DFT results

crystal & space group & method & volume [Å³ per atom] & experimental value \\
\hline
Rb2NaIrBr6 & P-3m1 & r2SCAN & 33.5 & - \\
Mn2Al3Cd9 & C2 & r2SCAN & 20.2 & - \\
BaMg2PtAg & Fmm2 & MACE-MPA-0 (machine-learned potential) & 25.1 & - \\
TaTi$_{4}$Nb$_{4}$ intermetallic & Fmm2, orthorhombic & r2SCAN+D3(BJ) & 17.2 & - \\
Pt$_{6}$Ba$_{2}$SiAs & R$\bar{3}$m, rhombohedral & MACE-MPA-0 (machine-learned potential) & 21.7 & - \\
Ge$_{7}$C & P$\bar{4}$3m, cubic & LDA & 18.9 & - \\
SnGe$_{2}$SiSe$_{8}$ & P2, monoclinic & HSE06 & 29.3 & - \\
Fe$_{4}$Cs$_{2}$SbP$_{3}$ & Amm2, orthorhombic & PBEsol & 21.3 & - \\
CuFeCoGe$_{2}$ (copper iron cobalt germanide) & Pmma, orthorhombic & HSE06 & 12.4 & - \\
Ba$_{2}$In$_{2}$O$_{5}$ (barium indate) & C2/m, monoclinic & MACE-MPA-0+D3(BJ) (machine-learned potential) & 17.7 & Ba2In2O5 (Ima2): volume 16.97 Å³/atom (diffraction) \\
Mg2Pd2Ga3 & C2/m & PBEsol & 16.8 & - \\
Sc$_{6}$As$_{2}$PSb$_{3}$ & C2/m, monoclinic & rev-vdW-DF2 & 22.5 & - \\
SnZnNa$_{2}$SSe$_{3}$ & Cm, monoclinic & MACE-MPA-0+D3(BJ) (machine-learned potential) & 24.6 & - \\
Tl$_{2}$TeCl$_{4}$IBr & I4, tetragonal & HSE06 & 34.2 & - \\
TaSn2 & I4/mcm & r2SCAN+rVV10 & 22.0 & TaSn2 (Fddd): volume 22.04 Å³/atom (diffraction) \\
BiIn2GaS6 & P21/m & r2SCAN & 23.9 & - \\